Computed values

| formula | space group | system | method | volume [Å³ per atom] | observed |
|---|---|---|---|---|---|
| YHfNb₂Ge₂ | P4mm, No. 99 | - | optB86b-vdW | 19 | - |
| Mg2Si | Fm-3m | - | vdW-DF3-opt2 | 21 | volume 21.22 Å³/atom (diffraction) |
| ZnTaNO2 | I4/mcm | - | MACE-MPA-0+D3(BJ) (machine-learned potential) | 11 | - |
| MgCdSeS | P1, No. 1 | - | PET-MAD-S 1.6 (machine-learned potential) | 25 | - |
| Si2CGe | P3m1 | +1.6% biaxial strain in the (0001) plane | DFT-PBEsol | 15 | - |
| SrGaB₂O₆ | R-3, No. 148 | ε_biax = -0.5% in the (0001) plane | PET-OMat-S (machine-learned potential) | 12 | - |
| CrSe2 | Pa-3 | - | DFT-HSE06 | 19 | - |
| Ga₂SbSe₄ | I4/m, No. 87 | - | PET-OMAD-S (machine-learned potential) | 25 | - |
| Ba₂Mg₂SeS₃ | Pmm2, No. 25 | uniaxial strain ε = -1% along [001] | PET-OMat-S+D3(BJ) (machine-learned potential) | 26 | - |
| Cd₄HgSSe₄ | R3m, No. 160 | - | DFT-HSE06 | 28 | - |
| rhombohedral LAO | R-3c, No. 167 | ε_biax = -3% in the (0001) plane | SG4 | 10 | unstrained LaAlO3 (R-3c): volume 11.05 Å³/atom (diffraction) |
| RbNaZnO₂ | I4mm, No. 107 | - | r2SCAN+D3(BJ) | 19 | - |
| LaZnGa | Imm2, No. 44 | - | DFT-PBEsol | 22 | - |
| Mg₂ZnSi | Amm2, No. 38 | - | r2SCAN-L | 18 | - |
| Ca₃NiAl₃Si₂ | P-62m, No. 189 | - | DFT-r2SCAN | 20 | - |
| lonsdaleite silicon | - | uniaxial strain ε = +0.5% along [0001] | WC | 20 | unstrained Si (Fd-3m): volume 20.02 Å³/atom (298 K, diffraction) |